Computed values

* monoclinic Mo5W3N8 (Cm, no. 8), point defect V_N^{0} (site 5 of 6), periodic cell with 32 atoms: DFT-PBE average DOS within approximately ±0.4 eV of the Fermi level 0.419 states/eV per atom
* beta-InSe (P63/mmc), Sb substituting for Se, 1 in 16: B3LYP theoretical widest band gap in the vicinity of the Fermi level 0.625 eV, theoretical energy gap between occupied and unoccupied states 0.000 eV; vs expt.: undoped InSe (P63/mmc): band gap = 1.34 eV (12 K, photoluminescence)